First-principles data

Formula, Space group, Case, Method, Remark, Result, measured
B2PtRh, I-4m2, -, r2SCAN+D3(BJ)+SOC, -, average volume per atom 13.2 Å^3/atom, -
Pd2PtAu, P4/mmm, -, PET-OMat-S (machine-learned potential), -, K0 173 GPa, -
NiO3Si, R-3, under uniaxial strain of -0.75% in the [0001] direction, PBEsol, -, average volume per atom 8.6 Å^3/atom, -
AlGa2N4Sc, I-4, -, MACE-MPA-0 (machine-learned potential), -, lowest zone-center optical phonon frequency (negative if imaginary) 189.2 1/cm, -
As4NiPd3Zn4, P-43m, -, LAK, doubtful: it includes the strain energy of another functional's geometry, excess enthalpy over a mechanical mixture of F-43m NiZnAs and F-43m PdZnAs -12.31 meV per atom, -
ZnGa2SeS3, Cm, -, PBEsol, -, average volume per atom 21.0 Å^3/atom, -
NiAs-type MgSe, P63/mmc, -, vdW-DF-C09, -, average volume per atom 20.7 Å^3/atom, -
Hg4Cu, I4/mmm, -, PBEsol, -, ΔEf 0.09 eV per atom, -
MoPt2, Immm, -3% uniaxial strain along [010], OFR2, -, average volume per atom 14.9 Å^3/atom, unstrained MoPt2 (Immm): volume = 14.77 Å³/atom (diffraction)
MgVI4, R-3m, -, HSE06+D3(BJ), without LO-TO splitting, highest Γ-point phonon frequency 295 1/cm, -
CaCu2Ni, R3m, -, r2SCAN, -, average volume per atom 17.4 Å^3/atom, -
Au2In2SbSn, P-4m2, -, PBEsol, without LO-TO splitting, highest Γ-point phonon frequency 138 1/cm, -
CdGeS4Tl2, I-42m, -, PBEsol, -, ΔEf -0.46 eV per atom, -
HfZrSe3Te, P3m1, -, LDA+SOC, -, density of states within about 0.2 eV of the Fermi energy 0.216 states/eV per atom, -
Sc3InN4, I4/mmm, at 1.5 GPa, PBEsol, -, "lowest zone-center optical phonon frequency (negative if imaginary) 170.3 1/cm; directionally averaged lattice thermal conductivity κL at 300 K 17.46 W m⁻¹ K⁻¹; basal-plane (⊥ c) lattice thermal conductivity at T = 300 K 18.38 W m⁻¹ K⁻¹; κL,c(300 K) 15.62 W m⁻¹ K⁻¹; κl,avg (300 K, no isotope scattering) 17.48 W m⁻¹ K⁻¹", -
Al2BaInPd, I4mm, -, PBEsol, -, K0 64 GPa, -